* NbRu in R-3m: DFT-r2SCAN ΔE_f 0.0 eV/atom
* In4Te2SeS in Fmm2, pressurized to 2 GPa: PET-OMAD-S (machine-learned potential) volume per atom 26 Å³ per atom
* Mg3Zn5O8 in Pm, -1% [001] uniaxial strain: rigid-ion Morse (force field) volume per atom 12 Å³ per atom
* Fe3Si in Pm-3n: DFT-PBE ΔE_f -0.3 eV/atom [measured: Fe3Si (Fm-3m): formation enthalpy = -103 kJ/mol, or -0.267 eV per atom (at 298 K, by metal solution calorimetry)]
* L12 FePt3 in Pm-3m: DFT (LDA) (remark: not the ground state) magnetic moment 1.0 Bohr magnetons per atom [measured: FePt3 (disordered fcc, Fm-3m): saturation moment per atom = 1 μB (disordered by cold working, low temperature)]
* Hg3Zn2S3Se2 in R3m: revTPSS (remark: doubtful: the gap is so narrow that the bands may be inverted) CBM effective mass 0.03 m0
* Ga3SbN4 in Cm: DFT-r2SCAN density 6.275 g/cc, mean nearest-neighbor separation 1.956 Å, length of lattice vector a 12.30 Å, lattice parameter b 3.268 Å, c 5.477 Å, lattice parameter β (conventional cell) 111.6 deg
* SnGeO4 in Cmmm, +4.5% [100] uniaxial strain: DFT-PBEsol length of lattice vector a 6.741 Å, lattice parameter b 6.599 Å, c 3.003 Å, density 6.348 g/cc, mean nearest-neighbor separation 1.961 Å, mean ε_trans -0.649 %